First-principles data

| formula | space group | theory | volume [Å^3/atom] | experiment |
|---|---|---|---|---|
| CsTl4F5 | I4/m | GGA-PBE | 24.9 | - |
| CsPbClF2 | P4/mbm | r2SCAN+rVV10 | 26.1 | - |
| Li2CuRe3O12 | P-1 | r2SCAN meta-GGA | 33.3 | - |
| (H3O)Mg(SO3F)3 | R3 | r2SCAN+rVV10 | 13.2 | - |
| Cu3Mg2O6 | C2/m | r2SCAN meta-GGA | 10.6 | - |
| CaCoF4 | C2/c | r2SCAN+U | 12.4 | - |
| AlCrF6 | R-3 | r2SCAN+U | 11.2 | - |
| RbVBr3 | C2221 | r2SCAN+rVV10 | 29.1 | RbVBr3 (P63/mmc): volume 29.85 Å³/atom (diffraction) |
| Ba2CaGe2O7 | P-421m | r2SCANh | 17.6 | - |
| MnB3 | P-6m2 | r2SCAN meta-GGA | 7.3 | - |
| TaIrSi | Pnma | GGA-PBE | 14.9 | volume 14.64 Å³/atom (diffraction) |
| Be3P2 | I41/acd | r2SCAN+rVV10 | 13.2 | - |